PET-OMat-S (machine-learned potential) run on monoclinic ScOF finished: volume = 12 Å³/atom; vs experiment: volume 11.46 Å³/atom (diffraction)
SCAN0 run on gamma-MnP4 finished: theoretical widest gap near the Fermi level = 2.751 eV, theoretical gap between filled and empty levels = 2.751 eV; vs experiment: MnP4 (monoclinic 8-layer (8L), C2/c): band gap 0.28 eV (single crystal, thermal gap, twice the resistivity activation energy, resistivity vs temperature)
EV93 run on Rh2AsSb in P21/c, (001) surface, 14.4 Å film finished: work function = 4.2 eV
DFT (r2SCAN) run on NaCu4S4 in P-3m1, (11-20) surface, 7.5 Å film finished: density of states within about 0.2 eV of the Fermi level = 0.342 states/eV per atom
hybrid DFT (HSE06) run on La2Cu4AlSn3 in P-4m2, tetragonal, neutral aluminum-on-lanthanum antisite defect (AlLa), 30-atom cell, from the pure elements (remark: doubtful: it includes the strain energy of another functional's geometry) finished: defect formation energy = 4.1 eV
DFT-LDA run on La3AuZn2 in P4/mmm, (110) surface, 10.5 Å film finished: work function = 3.1 eV
SevenNet-l3i5 (machine-learned potential) run on ZrSe2 in P-6m2, sheet, 1 layer (remark: doubtful: it includes the strain energy of another functional's geometry) finished: energy of formation = -1.2 eV/atom
DFT (PBEsol) run on In3Au2SbP4 in Cm, monoclinic finished: volume = 20 Å³/atom
DFT (PBEsol) run on PbSnSe2 in P4/nmm, tetragonal, (100) surface plane, 8.5 Å film finished: surface energy = 0.3 J/m2
optB88-vdW run on Nb3W2Mo in P4mm, tetragonal, (110) surface plane, 9.0 Å film (remark: doubtful: it includes the strain energy of another functional's geometry) finished: surface energy = 2.8 J/m2
OFR2 run on Nb2WAlC2 in P63mc, neutral C vacancy (next to 3 Nb and 3 W), 48-atom cell finished: density of states within about 0.4 eV of the Fermi level = 0.380 states/eV per atom
DFT (PBEsol) run on gamma-VH2 in Fm-3m, cubic, neutral hydrogen vacancy defect (Va(H)), 24-atom cell, V-rich finished: defect formation energy = 0.1 eV
hybrid DFT (HSE06) run on Sr2SnO4 in P42/ncm, tetragonal, substitutional palladium on the tin site (PdSn), 1 in 4 finished: theoretical widest gap near the Fermi level = 2.561 eV, theoretical gap between filled and empty levels = 2.561 eV; vs experiment: undoped Sr2SnO4 (Cmce): optical gap 4.6 eV (roughly, at an unstated temperature, by optical absorption)
r2SCAN+SOC run on Ir4Al in I4/m, (101) surface, 9.7 Å film finished: surface energy = 2.9 J/m2
DFT (PBEsol) run on Fe2Pd8Au in C2/m, (110) surface, 11.2 Å film finished: net moment = 0.8 μB/atom
hybrid DFT (HSE06) run on Ta2NbGa2 in P4/mbm, (100) surface, 3.4 Å film (remark: doubtful: it includes the strain energy of another functional's geometry) finished: surface energy = 2.7 J/m2